BePbAs2 [R3m] was studied in LDA (remark: doubtful), where its K_0 equals 63 GPa.
Within mBJ, LiVF3 [R-3] (biaxial ε_∥ = +1%, (0001) plane) is found to have a largest atomic spin magnetic moment of 2.726 Bohr magnetons.
A free-standing 2D crystal of ZrSSe was studied in PBEsol (remark: doubtful), where its E_vac − E_CBM equals 5.20 eV.
antifluorite Mg2Ge [Fm-3m] was studied in r2SCAN, where its formation energy equals -0.35 eV/atom. Experimentally, it has a formation enthalpy of -103 kJ/mol, or -0.355 eV/atom (least negative of the published measurements).
Sn2C3Si3 [P3m1] was studied in RPBE, where its atomic volume equals 16.4 A^3/atom.
Within MACE-MPA-0 (machine-learned potential), MgTiO3 [P4mm] is found to have an atomic volume of 13.1 A^3/atom. Measurements on MgTiO3 (R-3) find a volume of 10.25 Å³/atom (diffraction).
Within HSE06, stannite Cu2CdSnSe4 [I-42m] is found to have a theoretical E_g (direct) of 0.587 eV. Measurements on Cu2CdSnSe4 (I-42m) find a band gap of 0.96 eV (tetragonal).
defect chalcopyrite HgGa2Se4 was studied in PBE, where its elastic tensor component C33 equals 47.89 GPa, its elastic tensor component C44 equals 25.75 GPa, its Hill-averaged Poisson ratio equals 0.254, its speed of sound (longitudinal, polycrystalline) equals 3.114 km s⁻¹, its polycrystalline shear wave velocity equals 1.787 km s⁻¹ and its Debye characteristic temperature from elastic data equals 196.7 K.
Ta2WOs [Fm-3m] was studied in PBE, where its K_0 equals 273 GPa.
Within PBEsol, Sn2Ge2SSe3 [R-3m] (biaxial ε_∥ = +0.8%, (0001) plane) is found to have a theoretical electronic band gap of 0.00 eV.
ReMoO6 [P4mm] was studied in SevenNet-l3i5 (machine-learned potential), where its lowest Γ-point phonon frequency excluding acoustic modes (imaginary reported as negative) equals -35.44 1/cm.
Within PBEsol+D3(BJ), AuSb4 [C2/c] is found to have a theoretical electronic band gap of 0.00 eV.
Within PBE, YScSi2O7 [C2/m] (C2 order with 67% unlike pairs) (remark: doubtful) is found to have a hole effective mass m_h* harmonically averaged over directions of 2.422 m₀.
Within PET-OMAD-S (machine-learned potential), Mg2YCP [P4mm] is found to have a lowest Γ-point phonon frequency excluding acoustic modes (imaginary reported as negative) of 140.0 1/cm.
Within PET-OMat-S (machine-learned potential), FeCoPtNi [Pmmm] is found to have an atomic volume of 12.4 A^3/atom.
B2 TiPt [Pm-3m] was studied in LDA, where its N(E) within ~0.2 eV of E_F equals 1.400 states/eV per atom and its Fermi velocity averaged over the Fermi surface equals 4.001 10⁵ m/s.